| Compound | Symmetry | Case | Theory | Remark | Result | measured |
|---|---|---|---|---|---|---|
| CaLaNi2O6 | Fm-3m | - | DFT (PBEsol) | - | volume per atom 10.5 Å^3/atom | - |
| rhombohedral AlAuAsI | R3m, no. 160 | - | GW (G0W0@PBE) | - | theoretical direct band gap 1.712 eV | - |
| half-Heusler SnAuLu | - | uniaxial [001] strain of +1.6%, laterally clamped | DFT (PBE) | - | density of states within about 0.2 eV of the Fermi energy 0.083 states/eV per atom; elastic strain energy 2.447 meV atom⁻¹; stress along the uniaxial loading direction (positive for tension) 1.966 GPa | - |
| cubic indium arsenide | Pa-3, no. 205 | - | DFT (PBEsol) | - | volume per atom 25.6 Å^3/atom | InAs (F-43m): volume 27.79 Å³/atom (diffraction) |
| tetragonal GaInTl2Se4 | I-42m, no. 121 | - | DFT (LDA) | without LO-TO splitting | highest Γ-point phonon frequency 254 1/cm | - |
| Mo4GaSe4S4 | Cm | -2.25% uniaxial strain along [001] | DFT (PBE) | - | magnetic moment per atom 0.07 μ_B/atom | - |
| trigonal Al2GaScN4 | P3m1, no. 156 | (0001) plane strained biaxially by -0.75% | PET-MAD-S 1.6 (machine-learned potential) | - | volume per atom 11.5 Å^3/atom | - |
| rhombohedral magnesium metasilicate | R32, no. 155 | - | DFT (PBEsol) | - | hole conductivity effective mass (directional harmonic mean) 2.683 m₀; arithmetic mean of the Voigt and Reuss shear moduli 129.1 GPa; VRH Young's modulus 323.0 GPa; C11 378.3 GPa; C12 150.0 GPa | MgSiO3 (Pnma): shear modulus 172.9 GPa (polycrystal, Brillouin scattering); MgSiO3 (phase not stated): Young's modulus 90 GPa (ceramic) |